DFT results

According to HSE06, Aurivillius-phase PbBi2Ta2O9 (space group Cmc21) has a calculated energy gap of 3.56 eV. At the HSE06 level, Be49C17N10 (space group R3m) shows a calculated energy gap of 0.00 eV. According to r2SCAN, HfW2B4 (space group Immm) has a calculated energy gap of 0.00 eV. According to r2SCAN, YZr36Ni11N12 (space group Pmm2) has a calculated energy gap of 0.00 eV. At the r2SCAN+rVV10 level, ordered InSb0.5P0.5 (space group I-42d) shows a calculated energy gap of 0.48 eV. According to r2SCAN+rVV10, PbBiCuO2Te (space group P4/nmm) has a calculated energy gap of 0.00 eV. According to r2SCAN, Li3LaN2 (space group Ia-3) has a calculated energy gap of 2.02 eV. At the DD-RSH-CAM with spin-orbit coupling level, Li2Ca6Mg3ZrS12 (space group Cm) shows a calculated energy gap of 3.49 eV. At the HSE06 level, Na6O(SO4)2 (space group Fm-3m) shows a calculated energy gap of 4.77 eV. At the HSE06 level, Ga15MoN16 (space group Cm) shows a calculated energy gap of 0.21 eV. At the HSE06 level, In2V3Cl8 (space group C2/m) shows a calculated energy gap of 2.39 eV. At the r2SCAN+rVV10 level, ordered Hg0.125Cd0.875Te (space group F-43m) shows a calculated energy gap of 0.85 eV. At the HSE06 level, KTlI4 (space group I4mm) shows a calculated energy gap of 2.11 eV. According to HSE06, AlSbSiO6 (space group P42nm) has a calculated energy gap of 4.64 eV. According to HSE06, ZnMoTeO6 (space group P21212) has a calculated energy gap of 4.34 eV. At the HSE06 level, Cs2Mg8SbAs5 (space group P4/mmm) shows a calculated energy gap of 1.50 eV. According to r2SCAN, BN (space group P63/mmc) has a calculated energy gap of 4.42 eV. When it is measured, the band gap is 6.0 eV (hexagonal, direct). According to HSE06, UZnAsN (space group R-3m) has a calculated energy gap of 0.29 eV. According to r2SCAN, Sc6SiSe5 (space group C2/m) has a calculated energy gap of 0.00 eV. According to HSE06, HgSbF7 (space group Pnma) has a calculated energy gap of 3.95 eV. At the r2SCAN level, Ca4Pd16Al4B (space group P4/mmm) (no spin) shows a calculated energy gap of 0.00 eV. According to HSEsol, Mg20BeSe20S (space group P1) has a calculated energy gap of 3.60 eV. At the r2SCANh level, beta-MgMoO4 shows a calculated energy gap of 5.04 eV. In the lab, it shows a band gap of 4.97 eV (single crystal, optical absorption edge). According to HSE06, MgBeI4 (space group I222) has a calculated energy gap of 5.00 eV.